{"compound": "monoclinic Gd2Si2O7", "space_group": "C2/m", "system": "V_O (q = 0) (site 1 of 3), simulation box of 33 atoms", "method": "DFT-HSE06", "theoretical largest Eg near the Fermi energy [eV]": 5.246, "theoretical electronic gap between occupied and empty levels [eV]": 5.246, "total spin magnetic moment of the cell [μB]": 42, "maximum local spin moment [μB]": 6.931}
{"compound": "BaY2O4", "space_group": "Cmcm", "system": "F substituting for O (next to 2 Y), 1 in 16", "method": "DFT-PBEsol", "theoretical largest Eg near the Fermi energy [eV]": 2.771, "theoretical electronic gap between occupied and empty levels [eV]": 0.000}
{"compound": "monoclinic CsCaMnCl6", "space_group": "C2", "method": "DFT-r2SCAN", "theoretical largest Eg near the Fermi energy [eV]": 1.633, "theoretical electronic gap between occupied and empty levels [eV]": 0.832}
{"compound": "tetragonal ordered InP0.75As0.25", "space_group": "P-4m2", "method": "DFT-HSE06", "theoretical largest Eg near the Fermi energy [eV]": 1.102, "theoretical electronic gap between occupied and empty levels [eV]": 1.102}
{"compound": "tetragonal Cd3SnTe4", "space_group": "I-42m", "method": "DFT-HSE06", "theoretical largest Eg near the Fermi energy [eV]": 1.233, "theoretical electronic gap between occupied and empty levels [eV]": 1.233}
{"compound": "Fr2VOF5", "space_group": "I4mm", "method": "DFT-HSE06", "theoretical largest Eg near the Fermi energy [eV]": 4.838, "theoretical electronic gap between occupied and empty levels [eV]": 4.838}
{"compound": "monoclinic In2Al5As7", "space_group": "Cm", "method": "DFT-HSE06", "theoretical largest Eg near the Fermi energy [eV]": 1.960, "theoretical electronic gap between occupied and empty levels [eV]": 1.960}
{"compound": "monoclinic TaNbO5", "space_group": "C2", "system": "H_O (site 1 of 6), 1/20 substitution", "method": "DFT-PBEsol", "remark": "doubtful: the moment doesn't fit the electron count, so bands are partly filled on this k-mesh", "theoretical largest Eg near the Fermi energy [eV]": 2.743, "theoretical electronic gap between occupied and empty levels [eV]": 0.000}
{"compound": "orthorhombic Hg5O4Br2", "space_group": "Ibam", "system": "Zn_Hg (site 1 of 3), 1/20 substitution", "method": "DFT-HSE06", "theoretical largest Eg near the Fermi energy [eV]": 1.376, "theoretical electronic gap between occupied and empty levels [eV]": 1.376}
{"compound": "Gd2GeO5", "space_group": "P21/c", "system": "W substituting for Ge, 1 in 4", "method": "DD-RSH-CAM", "remark": "doubtful", "theoretical largest Eg near the Fermi energy [eV]": 3.139}
{"compound": "orthorhombic CuBiO2", "space_group": "Immm", "system": "S_O, 1/16 substitution", "method": "DFT-HSE06", "theoretical largest Eg near the Fermi energy [eV]": 1.706, "theoretical electronic gap between occupied and empty levels [eV]": 1.706}
{"compound": "rhombohedral NaZnSeH", "space_group": "R-3m", "system": "V_Se (q = 0), simulation box of 32 atoms", "method": "SOGGA", "theoretical largest Eg near the Fermi energy [eV]": 0.879, "theoretical electronic gap between occupied and empty levels [eV]": 0.879}
{"compound": "wolframite-type MgMoO4", "space_group": "P2/c", "system": "Zr substituting for Mo, 25% Zr", "method": "DSH", "theoretical largest Eg near the Fermi energy [eV]": 3.797, "theoretical electronic gap between occupied and empty levels [eV]": 3.797, "total spin magnetic moment of the cell [μB]": 2, "maximum local spin moment [μB]": 0.859, "expt.": "MgMoO4 (C2/m): optical gap 4.97 eV (the energy at which the edge's Urbach tails converge, from 100 to 500 K, by optical absorption, on a single crystal)"}
{"compound": "hexagonal NaCuS", "space_group": "P63/mmc", "system": "Na_Cu (q = 0), simulation box of 24 atoms", "method": "DFT-HSE06", "theoretical largest Eg near the Fermi energy [eV]": 1.582, "theoretical electronic gap between occupied and empty levels [eV]": 1.582}
{"compound": "Ruddlesden-Popper Ba2ZrO4", "system": "Ga_Zr, 1/5 substitution", "method": "DFT-PBEsol", "theoretical largest Eg near the Fermi energy [eV]": 3.442, "theoretical electronic gap between occupied and empty levels [eV]": 0.000}
{"compound": "monoclinic SiSe2", "space_group": "C2/m", "system": "Te_Se, 1/24 substitution", "method": "HSE06+D3", "theoretical largest Eg near the Fermi energy [eV]": 2.814, "theoretical electronic gap between occupied and empty levels [eV]": 2.814, "expt.": "undoped SiSe2 (phase not stated): band gap 2.4 eV"}
{"compound": "orthorhombic YSc2In3N6", "space_group": "Pmm2", "system": "V_In (q = 0) (site 3 of 3), simulation box of 24 atoms", "method": "DFT-HSE06", "theoretical largest Eg near the Fermi energy [eV]": 1.532, "theoretical electronic gap between occupied and empty levels [eV]": 0.000, "total spin magnetic moment of the cell [μB]": 3, "maximum local spin moment [μB]": 0.467}
{"compound": "triclinic In5Al2As7", "space_group": "P1", "method": "SG4", "theoretical largest Eg near the Fermi energy [eV]": 0.243, "theoretical electronic gap between occupied and empty levels [eV]": 0.243}
{"compound": "orthorhombic ordered In0.6Al0.4P0.4As0.6", "space_group": "Imm2", "system": "As_i (q = 0), simulation box of 30 atoms", "method": "DFT-HSE06", "remark": "doubtful: a missing or small moment may come from starting with too little spin, or none", "theoretical largest Eg near the Fermi energy [eV]": 0.329, "theoretical electronic gap between occupied and empty levels [eV]": 0.000, "total spin magnetic moment of the cell [μB]": 0.000, "maximum local spin moment [μB]": 0.000}
{"compound": "monoclinic ZnAu2F8", "space_group": "P21/c", "system": "Cd_Zn, 1/4 substitution", "method": "DFT-HSE06", "theoretical largest Eg near the Fermi energy [eV]": 4.132, "theoretical electronic gap between occupied and empty levels [eV]": 4.132}
{"compound": "monoclinic ordered Hf0.5Zr0.5S0.75Se1.25", "space_group": "Pm", "system": "In_Zr (next to 1 S and 5 Se), 1/4 substitution", "method": "MS1", "theoretical largest Eg near the Fermi energy [eV]": 0.711, "theoretical electronic gap between occupied and empty levels [eV]": 0.000}
{"compound": "α-B", "space_group": "R-3m", "method": "PBE0", "theoretical largest Eg near the Fermi energy [eV]": 2.716, "theoretical electronic gap between occupied and empty levels [eV]": 2.716, "expt.": "B (β-rhombohedral, R-3m): band gap 1.5 eV (approximate)"}
{"compound": "Mg3Pb5S7Se", "space_group": "Cm", "system": "neutral S vacancy (site 5 of 7), 48-atom cell", "method": "DFT-HSE06", "theoretical largest Eg near the Fermi energy [eV]": 0.205, "theoretical electronic gap between occupied and empty levels [eV]": 0.000}
{"compound": "hexagonal BaNiO3", "space_group": "P63mc", "system": "Ru_Ni, 1/6 substitution", "method": "PBEsol+U", "remark": "doubtful", "theoretical largest Eg near the Fermi energy [eV]": 0.245}
{"compound": "monoclinic TiS3", "space_group": "P21/m", "system": "Ni_S (site 3 of 3), 1/24 substitution", "method": "GW (G0W0@r2SCAN)", "theoretical largest Eg near the Fermi energy [eV]": 1.152, "theoretical electronic gap between occupied and empty levels [eV]": 1.152, "expt.": "undoped TiS3 (P21/m): band gap 1.07 eV (optical absorption)"}
{"compound": "CuHgInTe3", "space_group": "Cm", "system": "neutral Te interstitial, 36-atom cell", "method": "DFT-HSE06", "theoretical largest Eg near the Fermi energy [eV]": 0.597, "theoretical electronic gap between occupied and empty levels [eV]": 0.597}
{"compound": "Cu2CrSe4", "system": "Bi_Cu in a sheet, 1/8 substitution", "method": "DFT-HSE06", "theoretical largest Eg near the Fermi energy [eV]": 0.522, "total spin magnetic moment of the cell [μB]": 2, "maximum local spin moment [μB]": 2.216}
{"compound": "monoclinic ScO2", "space_group": "C2/m", "system": "Zr_Sc, 1/8 substitution", "method": "DD-r2SCANH", "theoretical largest Eg near the Fermi energy [eV]": 2.184, "theoretical electronic gap between occupied and empty levels [eV]": 0.000, "total spin magnetic moment of the cell [μB]": 1, "maximum local spin moment [μB]": 0.260}
{"compound": "ZrVO4", "space_group": "C2/m", "system": "F substituting for O (site 2 of 4), 12.5% F", "method": "r2SCAN+D3(BJ)", "remark": "doubtful", "theoretical largest Eg near the Fermi energy [eV]": 1.970}
{"compound": "trigonal CsRbPtC2", "space_group": "P3m1", "method": "DFT (LDA)", "theoretical largest Eg near the Fermi energy [eV]": 1.121, "theoretical electronic gap between occupied and empty levels [eV]": 1.121}
{"compound": "orthorhombic Ba2WO5", "space_group": "Pnma", "system": "Sb_W, 1/4 substitution", "method": "DFT-HSE06", "theoretical largest Eg near the Fermi energy [eV]": 2.473, "theoretical electronic gap between occupied and empty levels [eV]": 1.107, "total spin magnetic moment of the cell [μB]": 1, "maximum local spin moment [μB]": 0.478, "expt.": "undoped Ba2WO5 (Pnma): band gap 3.9 eV (powder, UV-vis diffuse reflectance)"}
{"compound": "monoclinic Ba2LuBiO6", "space_group": "C2/m", "system": "Ge_Bi, 1/4 substitution", "method": "r2SCANh", "theoretical largest Eg near the Fermi energy [eV]": 2.640, "theoretical electronic gap between occupied and empty levels [eV]": 0.562, "total spin magnetic moment of the cell [μB]": 1, "maximum local spin moment [μB]": 0.226}